Computed values

## sodium calcium lutetium hydride NaCaLuH₆ (#174), (112̄0) plane strained biaxially by +0.8%
DFT-HSE06 results
calculated band gap: 4.19 eV

## niobium vanadium boride NbV₇B₈ (#5), (001) plane strained biaxially by +2%
DFT-r2SCAN results
longest distance from Nb to its first shell of neighbours: 2.438 Å
strain normal to the (001) plane: -0.600 %

## Hf-Fe-Ir compound Hf₃FeIr₂ (#123), (001) plane strained biaxially by +2.4%
DFT (LDA) results
calculated band gap: 0.00 eV

## C10H12Cl2AgN4O2 (P-1)
HSE06+D3(BJ) results
remark: doubtful: it includes the strain energy of another functional's geometry
formation energy: -0.16 eV per atom

## C5H5BO4 (P21/c), +1.2% biaxial strain in the (001) plane
r²SCAN+D3(BJ) results
hole mass (harmonic mean over directions): 2.469 m_e

## Ti-Ir-Ga compound TiIr₂Ga (#225)
DFT (LDA) results
volume: 14.0 Å³ per atom

## C2H6Zn (P21/c)
rVV10 results
mean distance from the Zn site to its 2 nearest neighbours: 1.952 Å

## Cu12Sn3Sb (Fmm2)
PET-MAD-S 1.6 (machine-learned potential) results
shear modulus (Hill average): 36.47 GPa
Young's modulus (Hill average): 98.33 GPa
Poisson's ratio (Hill average): 0.348
longitudinal speed of sound in a polycrystal: 4.149 km/s
transverse speed of sound in a polycrystal: 2.002 km/s
elastic Debye temperature: 277.0 K

## SbNiH₆ (#148), at 3 GPa
DFT (LDA) results
calculated band gap: 0.00 eV

## Pb₃GeO₈ (#3), (001) plane strained biaxially by -3%
DFT-r2SCAN results
remark: doubtful
energy relative to the unstrained cell: 17.89 meV/atom

## Mg-Al compound Mg₂Al (#63)
revTPSS results
volume: 20.1 Å³ per atom

## cadmium zinc sulfide CdZnS₂ (#156)
MACE-MPA-0 (machine-learned potential) results
volume: 23.2 Å³ per atom

## HfCdAg₂SSe₃ (#38)
DFT-r2SCAN results
hole mass (harmonic mean over directions): 0.512 m_e

## ytterbium nickel arsenide YbNiAs (#189), at 6 GPa
DFT-PBEsol results
volume: 15.6 Å³ per atom

## SnCdSeTe, atomically thin sheet, +1% in-plane biaxial strain
DFT-PBEsol results
energy relative to the unstrained cell: 0.724 meV/atom
mean in-plane stress, positive in tension: 0.445 N/m

## FePd (iron palladium) (#166)
DFT-PBEsol results
magnetic moment: 1.57 μB per atom
lab value: Fe0.5Pd0.5 (alloy, Fm-3m): saturation moment per atom 1.586 μB